Calculated properties

IrLaCa [No. 62] / r²SCAN / average volume per atom 26.8 A^3/atom
Ti6RuGa3 [P21/m] / r²SCAN / average volume per atom 15.6 A^3/atom
Mg3Sr4F14 [No. 189] / r²SCAN / average volume per atom 13.2 A^3/atom
C4H10INO [No. 14] / r2SCAN+rVV10 / average volume per atom 9.9 A^3/atom; vs experiment: volume = 10.38 Å³/atom (294 K, diffraction)
C18H15N3O [No. 4] / r2SCAN+rVV10 / average volume per atom 9.4 A^3/atom
AmSe2Cl2 [No. 12] / r2SCAN+rVV10 / average volume per atom 30.5 A^3/atom
K2Pm2ZrS6 [C2/m] / r2SCAN+rVV10 / average volume per atom 27.7 A^3/atom
PuCu2Tl2Te4 [No. 12] / r2SCAN+rVV10 / average volume per atom 29.0 A^3/atom
IrRhLa2Ge2 [No. 26] / r²SCAN / average volume per atom 20.8 A^3/atom
ZnPbCs2Cl6 [No. 225] / r2SCAN+rVV10 / average volume per atom 29.4 A^3/atom
FeYBa2O5 [No. 36] / r2SCAN+U / average volume per atom 16.6 A^3/atom
Al2ZnCr [No. 123] / r²SCAN / average volume per atom 14.4 A^3/atom
VK2Cl4 [No. 139] / r2SCAN+U+rVV10 / average volume per atom 26.5 A^3/atom
SnN2Se2 [No. 12] / r2SCAN+rVV10 / average volume per atom 24.7 A^3/atom
AlIrTcTa [No. 216] / r²SCAN / average volume per atom 14.9 A^3/atom
NbMgSc2 [No. 123] / r²SCAN / average volume per atom 22.0 A^3/atom
OsCuYb2O6 [No. 12] / r2SCAN+U / average volume per atom 11.9 A^3/atom
RhVMg [No. 129] / r²SCAN / average volume per atom 15.4 A^3/atom
PuCs2Cl4F2 [No. 12] / r2SCAN+U / average volume per atom 30.0 A^3/atom
SnLa3Sb [No. 65] / r2SCAN+rVV10 / average volume per atom 33.1 A^3/atom
Al6PdGe2 [No. 189] / r²SCAN / average volume per atom 16.7 A^3/atom
AgSeH [No. 40] / r²SCAN / average volume per atom 20.1 A^3/atom
YAsS [No. 139] / r²SCAN / average volume per atom 20.8 A^3/atom
NpRb3O4 [No. 13] / r2SCAN+U / average volume per atom 20.1 A^3/atom